First-principles data

At the WC level, the (110) surface of FeAuZn (P4/nmm) (8.3 Å film) shows a net magnetization of 0.8 Bohr magnetons per atom.
According to hybrid DFT (HSE06), the IrCo3Ni2 (11-20) surface (#156) (6.4 Å thin film) (remark: doubtful: the run may have ended in a false, metastable or unconverged electronic or spin state) has a net magnetization of 1.4 Bohr magnetons per atom.
According to DFT (LDA), the tetragonal Heusler FeRh2Sn (100) surface (8.2 Å thin film) has a net magnetization of 0.9 Bohr magnetons per atom.
According to DFT-PBEsol, the Rh4Co (11-20) surface (#166) (4.0 Å thin film) (remark: doubtful) has a net magnetization of 0.4 Bohr magnetons per atom.
According to PBEsol+SOC, U3Fe2PtGa3 (#174) has a net magnetization of 0.2 Bohr magnetons per atom.
At the DFT (r2SCAN) level, the (100) surface of Ba2Fe2OSe2F2 (I4/mmm) (6.2 Å film) shows a net magnetization of 0.9 Bohr magnetons per atom.
At the DFT-PBEsol level, a film with its surfaces parallel to the (100) planes of Mn2Hg5 (≈10 Å thick, Hg → Cd substitution at the outermost Hg sites) shows a net magnetization of 1.1 Bohr magnetons per atom.
At the DFT (r2SCAN) level, Ru2AgCuNi2 (Pm) shows a net magnetization of 0.7 Bohr magnetons per atom.
At the hybrid DFT (HSE06) level, the Heusler MnPd2In (110) surface (4.5 Å thin film) shows a net magnetization of 1.2 Bohr magnetons per atom.
According to DFT-PBEsol, a film with its surfaces parallel to the (11-20) planes of Ta2VC2 (thickness t ≈ 9 Å (ordered-cell indices), Nb substitution at the outermost Ta sites) has a net magnetization of 0.0 Bohr magnetons per atom.
According to DFT-PBEsol, the plutonium dodecaboride (001) surface (#225) (11.1 Å thin film) has a net magnetization of 0.4 Bohr magnetons per atom.
According to optPBE-vdW, the UCuGe (11-20) surface (#187) (10.2 Å thin film) has a net magnetization of 0.9 Bohr magnetons per atom.
According to EV93, a (100) film of BaSr8Ca4 (about 7 Å thick (on the ordered crystal's own axes), with Eu for the outermost Ca) has a net magnetization of 1.2 Bohr magnetons per atom.
At the HSE12s level, zircon-type gadolinium chromate(V) shows a net magnetization of 1.3 Bohr magnetons per atom. In the lab, GdCrO4 (I41/amd) shows a saturation moment per atom of 1.312 μB (powder, 4 K, SQUID magnetometry at 9 T).
According to DFT (LDA), the Ti4NiZn (110) surface (#123) (8.4 Å thin film) has a net magnetization of 0.2 Bohr magnetons per atom.
At the DFT-PBEsol level, the LiFeAl2O6 (010) surface (#12) (4.2 Å thin film) (remark: not the ground state) shows a net magnetization of 0.3 Bohr magnetons per atom.
According to DFT-PBEsol, NpNi2Ge2 (#139) (remark: not the ground state) has a net magnetization of 0.7 Bohr magnetons per atom.
At the HISS level, the (101) surface of Tl2MnCl2Br4 (I4/mmm) (17.1 Å film) shows a net magnetization of 0.3 Bohr magnetons per atom.
According to DFT (LDA), the (110) surface of L10 FeNi (P4/mmm) (3.5 Å film) has a net magnetization of 1.8 Bohr magnetons per atom.
At the DFT (r2SCAN) level, the dirubidium chromium tetrachloride (100) surface (#139) (9.9 Å thin film) shows a net magnetization of 0.6 Bohr magnetons per atom.
According to TM, a film with its surfaces parallel to the (001) planes of Hf2CoNi6 (thickness t ≈ 12 Å (ordered-cell indices), Pd substitution at the outermost Ni sites) has a net magnetization of 0.2 Bohr magnetons per atom.
According to DFT-PBEsol, the (001) surface of Co2Ni8Zn (C2/m) (10.6 Å film) has a net magnetization of 0.7 Bohr magnetons per atom.
At the hybrid DFT (HSE06) level, a film with its surfaces parallel to the (100) planes of Co3PtNi2 (with a thickness of about 11 Å, orientation given in the ordered crystal's own axes) shows a net magnetization of 1.3 Bohr magnetons per atom.
According to DFT (r2SCAN), a (010) film of FeCoSi (about 7 Å thick) (remark: doubtful) has a net magnetization of 1.2 Bohr magnetons per atom.